Simulation summary

We ran DFT (PBEsol) on Au3Ba6Sb2As (C2/m, monoclinic) (Immm site ordering) and found that its volume is 32 Å³/atom. When NbS (P-6m2) is measured, the volume is 15.55 Å³/atom (diffraction). When niobium monosulfide (P-6m2, hexagonal) is calculated with HISS, the volume is 15 Å³/atom. When ZnRhSr2N (P4/mmm, tetragonal) is calculated with r2SCAN meta-GGA, the formation energy is -0.5 eV/atom. When CuCoRuTi3 (I4/mmm, tetragonal) ((001) biaxial strain, ε = -0.75%) is calculated with r2SCAN meta-GGA, the net magnetic moment is 0.1 μB/atom. When CuAu2Y3Mg3 (P-62m, hexagonal) ((11-20) biaxial strain, ε = +2.4%) is calculated with r2SCAN meta-GGA, the strain normal to the (11-20) plane is -2.588 %. We ran r2SCAN meta-GGA on Ti2LuMg3N3O3 (C2/m, monoclinic) and found that its density is 5.849 g/cm³, its mean distance to the nearest neighbour is 2.109 Å, its lattice constant a is 9.728 Å, its lattice constant b is 4.355 Å, its lattice constant c is 6.144 Å and its β of the conventional cell is 108.9 °. We ran r2SCAN meta-GGA on Zn2Hg4MgTe7 (Imm2, orthorhombic) and found that its density is 6.615 g/cm³, its mean distance to the nearest neighbour is 2.760 Å, its lattice constant a is 4.533 Å, its lattice constant b is 4.539 Å, its lattice constant c is 45.16 Å and its mean distance from the Hg site to its 4 nearest neighbours is 2.834 Å. When Pd2TiZrSi2 (I-4, tetragonal) is calculated with r2SCAN meta-GGA, the formation energy is -0.3 eV/atom. We ran DFT (PBEsol) on CrB-type manganese monoboride ((010) biaxial strain, ε = +1.6%) and found that its density of states within about 0.2 eV of the Fermi level is 0.577 states/eV per atom, its mean Fermi velocity is 2.674 10⁵ m/s, its spin polarisation near the Fermi level is 12.75 %, its largest spin moment on one atom is 1.651 μB, its energy relative to the unstrained cell is 6.798 meV/atom and its mean in-plane stress, positive in tension is 8.427 GPa. We ran DFT (PBEsol) on Pd2Co20FeMn (Amm2, orthorhombic) (remark: doubtful: the cells may be in different spin or electronic states, so their differences needn't come from the stated change) and found that its formation energy is 0.1 eV/atom. When arsenic trifluoride (Ama2, orthorhombic) is calculated with G0W0+BSE, the median energy of the optical transitions is 10.64 eV. We ran HSE06 hybrid DFT on Fe2MgSr3O9 (P-3m1, trigonal) (-4.5% biaxial strain in (0001), no Poisson relaxation) and found that its net magnetic moment is 0.0 μB/atom. We ran r2SCAN meta-GGA on Bi10NbHfLa6 (P-31m, trigonal) and found that its density of states within about 0.4 eV of the Fermi level is 0.436 states/eV per atom. We ran LDA (VWN) on MgMnNb6 (Pm-3, cubic) and found that its calculated band gap is 0.0 eV. When Ga5PtLa (P4/mmm, tetragonal) is calculated with r2SCAN meta-GGA (remark: doubtful), the density of states within about 0.2 eV of the Fermi level is 0.402 states/eV per atom. We ran DFT-LDA on Ga6PSb5 (Pmmm, orthorhombic) and found that its density of states within about 0.4 eV of the Fermi level is 0.485 states/eV per atom. We ran r2SCAN meta-GGA on CrNiSi (Pnma) (spins up-up-down-down) and found that its calculated band gap is 0.0 eV. We ran TASK on ZrTaNb6 (Amm2) and found that its density of states within about 0.2 eV of the Fermi level is 1.330 states/eV per atom. We ran r2SCAN meta-GGA on CuNiCo (P3m1, trigonal) and found that its density of states within about 0.2 eV of the Fermi level is 0.928 states/eV per atom, its mean Fermi velocity is 3.430 10⁵ m/s, its spin polarisation near the Fermi level is -69.58 % and its largest spin moment on one atom is 1.892 μB. When SnCr2NiO6 (R3, rhombohedral) is calculated with AK13, the largest spin moment on one atom is 2.989 μB. When CrCu5 (C2/m) is calculated with SevenNet-0 (machine-learned potential), the volume is 12 Å³/atom. When tetragonal copper nitroprusside (CuFeC5N6O) ((110) biaxial strain, ε = -0.8%) is calculated with r2SCAN meta-GGA, the strain normal to the (110) plane is 0.248 %. When PrRbSe2 (R-3m, rhombohedral) ((10-10) biaxial strain, ε = +0.8%) is calculated with DFT (PBEsol) (remark: doubtful: the cells may be in different spin or electronic states, so their differences needn't come from the stated change), the density of states within about 0.2 eV of the Fermi level is 1.605 states/eV per atom, the mean Fermi velocity is 0.471 10⁵ m/s and the energy relative to the unstrained cell is -13.33 meV/atom. We ran r2SCAN-L on Cu4Ti3SiGe (P-6, hexagonal) (remark: doubtful: it includes the strain energy of another functional's geometry) and found that its formation energy is -0.4 eV/atom.